* CsYW₂O₈ in No. 164: HSE06 hybrid DFT calculated minimum direct band gap 6.30 eV, calculated band-gap energy (incl. SOC) 6.13 eV, calculated minimum direct band gap with spin-orbit coupling 6.23 eV
* Tl₃Ce₃VSe₈ in No. 166: r2SCAN+rVV10 magnetisation μ_0M 0.10 T, spin polarisation at the Fermi level 100 %
* LaPd₇P₂ in No. 139: r2SCAN meta-GGA atomic volume 16.6 Å³ per atom
* α-PbO2-type GeO₂: GW (G0W0 from r2SCAN) calculated E_g 4.61 eV [experiment: GeO2 (rutile, P42/mnm): band gap 4.6 eV (single crystal, spectroscopic ellipsometry)]